Calculated properties

Measurements on unstrained AlSb (F-43m) find a static permittivity of 12.04.
Task: estimate the PBE result for wurtzite aluminium antimonide (+2.4% biaxial strain in the (0001) plane) (remark: doubtful).
Answer: static dielectric constant 13.9

Task: estimate the SCAN result for bcc indium metal.
Answer: density of states within about 0.2 eV of the Fermi level 0.434 states/eV per atom and mean Fermi velocity 15.74 10⁵ m/s